Simulation summary

MACE-MPA-0 (machine-learned potential) predicts that trigonal lithium tellurite (P321) has a volume of 13.0 Å³ per atom. In the lab, Li2TeO3 (C2/m) shows a volume of 27.53 Å³/atom (diffraction). HSE06 hybrid DFT predicts that orthorhombic InScY2N4 (Pmm2) (uniaxial [001] strain of -2.4%) has a calculated band gap of 1.79 eV. r2SCAN meta-GGA gives trigonal Zn2Ag2SrBa (P-3m1) a phonon-limited resistivity at 300 K of 21.6 μΩ cm. DFT (PBEsol) gives triclinic BiIn2Sb3Te2 (P1) a mean distance from Bi to its 6 nearest neighbours of 3.166 Å. HSE03 gives tetragonal Ba2As (I4/mmm) (biaxial ε∥ = -1.5%, (100) plane) (remark: without LO-TO splitting) a highest zone-center phonon of 146 cm⁻¹. MACE-MPA-0+D3(BJ) (machine-learned potential) predicts that trigonal Ga3InTe3S (P3m1) (at 0.5 GPa) has a lowest optical phonon at the zone centre (negative if imaginary) of 23.94 cm⁻¹. PET-MAD-S 1.6 (machine-learned potential) predicts that hexagonal close-packed titanium has a volume of 17.4 Å³ per atom. Experiment gives it a volume of 17.66 Å³/atom (diffraction). DFT-LDA predicts that monoclinic Ga2InAs2Sb (Cm) has a volume of 25.9 Å³ per atom. DFT (PBEsol) gives LaY4LiS8 (I-4) a formation energy of -2.10 eV per atom. r2SCAN meta-GGA gives tetragonal Y2La3Mg (P4/mmm) (uniaxial [110] strain of -0.75%) (remark: doubtful: it relaxed to a cell whose proportions differ from the given one's by over 8%) a volume of 34.3 Å³ per atom. DFT (PBEsol) predicts that monoclinic Be2KCsBr6 (Cm) ((100) plane strained biaxially by +1.5%, remaining dimensions unchanged) has a calculated band gap of 4.33 eV. r2SCAN meta-GGA predicts that Sr2CoAuC (P4/mmm) has a formation energy of -0.22 eV per atom.